Simulation summary

tetragonal Sr₂K₂NiO₂Se₂ in I4/mmm; HISS (remark: doubtful); calculated band gap 1.91 eV
trigonal InSnGaF₆ in P3; LDA; hole mass (harmonic mean over directions) 2.019 m_e
orthorhombic ordered Ba₀.₅Sr₂.₅SiO₅ in Fmm2, -3.6% isotropic strain within the (001) plane; HSE; calculated band gap 5.28 eV
Co2NiGe2 in R3m, at 4 GPa; GGA-PBEsol; volume 11.4 Å³ per atom
CoPt2Ni2 in I4mm; EAM (force field) (remark: without LO-TO splitting); highest zone-center phonon 275 cm⁻¹
monoclinic lead metaniobate (PbNb₂O₆) in C2/m; LDA+U; volume 14.4 Å³ per atom; vs expt.: PbNb2O6 (R3m): volume 13.62 Å³/atom (diffraction)
tetragonal Pb₂SnSSe₂ in I4mm; HSE; lattice constant a 4.284 Å; lattice constant c 18.39 Å; density 7.112 g/cm³; mean distance to the nearest neighbour 2.857 Å
orthorhombic ZrAgGa in Amm2; HSE; formation energy -0.37 eV per atom
cubic CoAl₂ in Fm-3m; r²SCAN; volume 14.7 Å³ per atom
rhombohedral Ag₂CaSnCl₆ in R3; GGA-PBEsol (remark: without LO-TO splitting); highest zone-center phonon 229 cm⁻¹
orthorhombic CaCuAg in Imma; GGA-PBEsol; formation energy -0.15 eV per atom
hexagonal yttrium dialuminide (YAl₂) in P6/mmm, +2% isotropic strain within the (0001) plane; GGA-PBEsol (remark: doubtful); energy relative to the unstrained cell 7.656 meV/atom